| crystal | symmetry | system | functional | remark | result | observed |
|---|---|---|---|---|---|---|
| δ-AuSn | - | -1% (0001) biaxial strain | r²SCAN | - | a 4.317 Å; lattice parameter c 5.627 Å; density ρ 11.54 g/cm3; nearest-neighbor distance averaged over all atoms 2.838 Å; minimum first-shell distance around Au 2.813 Å; longest Au–X distance (X = first-shell neighbor) 2.862 Å | unstrained AuSn (δ, P63/mmc): a = 4.323, c = 5.517 Å, density 11700 kg/m³ |
| tetragonal ZrTi₂N₃ | I4/mmm, No. 139 | - | r²SCAN | - | a 3.102 Å; lattice parameter c 13.13 Å; density ρ 6.019 g/cm3; nearest-neighbor distance averaged over all atoms 2.102 Å; minimum first-shell distance around Zr 2.193 Å; longest Zr–X distance (X = first-shell neighbor) 2.226 Å | - |
| tetragonal Bi₂O₃ | P4̄2₁c, No. 114 | uniaxial [110] strain of +1% | HSE06 | - | a 7.925 Å; lattice parameter c 5.657 Å; density ρ 8.713 g/cm3; nearest-neighbor distance averaged over all atoms 2.102 Å; minimum first-shell distance around O 2.099 Å; longest O–X distance (X = first-shell neighbor) 2.364 Å | unstrained Bi2O3 (β, P-421c): a = 7.743, c = 5.631 Å, density 9.17 g/cm³ (metastable phase) |
| orthorhombic CdZrO₃ | Pnma, No. 62 | under 10 GPa | HSE06 | - | a 5.613 Å; cell length b 7.892 Å; lattice parameter c 5.429 Å; density ρ 6.949 g/cm3; nearest-neighbor distance averaged over all atoms 2.102 Å; minimum first-shell distance around O 2.064 Å | - |
| orthorhombic PSF₃ | Pmn2₁, No. 31 | under 8 GPa | HSE06+D3 | - | a 5.786 Å; cell length b 5.485 Å; lattice parameter c 4.329 Å; density ρ 2.901 g/cm3; nearest-neighbor distance averaged over all atoms 1.592 Å | - |
| monoclinic Mg₄NiPtS₈ | C2/m, No. 12 | uniaxial [100] strain of -0.8% | r²SCAN | - | a 12.58 Å; cell length b 7.142 Å; lattice parameter c 7.300 Å; density ρ 3.730 g/cm3; nearest-neighbor distance averaged over all atoms 2.370 Å; minimum first-shell distance around S 2.295 Å | - |
| hexagonal TiCo₇ | P6̄m2, No. 187 | - | PBEsol | doubtful | a 4.976 Å; lattice parameter c 4.016 Å; density ρ 8.876 g/cm3; nearest-neighbor distance averaged over all atoms 2.441 Å | - |
| monoclinic TaNb₃Co₄P₄ | Pm, No. 6 | - | r²SCAN | - | a 6.101 Å; cell length b 3.574 Å; lattice parameter c 6.908 Å; density ρ 9.034 g/cm3; nearest-neighbor distance averaged over all atoms 2.337 Å; conventional unit cell angle β 90.03 ° | - |
| Cd2GeSiN4 | I-42m | +3% biaxial strain in the (001) plane | r²SCAN | - | a 4.518 Å; lattice parameter c 10.07 Å; density ρ 6.166 g/cm3; nearest-neighbor distance averaged over all atoms 1.919 Å; minimum first-shell distance around N 1.788 Å; longest N–X distance (X = first-shell neighbor) 1.919 Å | - |
| orthorhombic MnIrO₄ | Pmc2₁, No. 26 | - | rVV10 | - | a 3.052 Å; cell length b 5.225 Å; lattice parameter c 8.615 Å; density ρ 7.523 g/cm3; nearest-neighbor distance averaged over all atoms 1.959 Å; minimum distance from Ir to any other atom 2.025 Å | - |
| La2Fe17 | R-3m | -2% biaxial strain in the (0001) plane | PBEsol | - | a 8.189 Å; lattice parameter c 12.45 Å; density ρ 8.458 g/cm3; nearest-neighbor distance averaged over all atoms 2.418 Å; minimum first-shell distance around Fe 2.325 Å; longest Fe–X distance (X = first-shell neighbor) 2.646 Å | - |
| ScTiMn4 | P4/mmm | - | PBEsol | - | a 2.846 Å; lattice parameter c 9.456 Å; density ρ 6.777 g/cm3; nearest-neighbor distance averaged over all atoms 2.465 Å | - |
| monoclinic Pb₂SnZnS₄ | Pm, No. 6 | - | HSE06 | - | a 7.019 Å; cell length b 3.841 Å; lattice parameter c 8.985 Å; density ρ 5.243 g/cm3; nearest-neighbor distance averaged over all atoms 2.502 Å; conventional unit cell angle β 108.1 ° | - |
| Ge7Si6C3 | R3m | at 12 GPa | r²SCAN | - | a 3.501 Å; lattice parameter c 71.32 Å; density ρ 4.692 g/cm3; nearest-neighbor distance averaged over all atoms 2.117 Å; minimum first-shell distance around C 1.943 Å; longest C–X distance (X = first-shell neighbor) 2.098 Å | - |
| monoclinic La₄Zn₄Al₃In | Pm, No. 6 | uniaxial [100] strain of -2.25% | r²SCAN | - | a 7.577 Å; cell length b 4.710 Å; lattice parameter c 7.886 Å; density ρ 5.978 g/cm3; nearest-neighbor distance averaged over all atoms 2.849 Å; minimum first-shell distance around In 2.742 Å | - |
| La3Ni2O6 | I4/mmm | +2.4% biaxial strain in the (001) plane | r²SCAN | - | a 4.026 Å; lattice parameter c 19.20 Å; density ρ 6.722 g/cm3; nearest-neighbor distance averaged over all atoms 2.195 Å; minimum first-shell distance around La 2.374 Å; longest La–X distance (X = first-shell neighbor) 2.571 Å | unstrained La3Ni2O6 (I4/mmm): a = 3.969, c = 19.315 Å (298 K, diffraction) |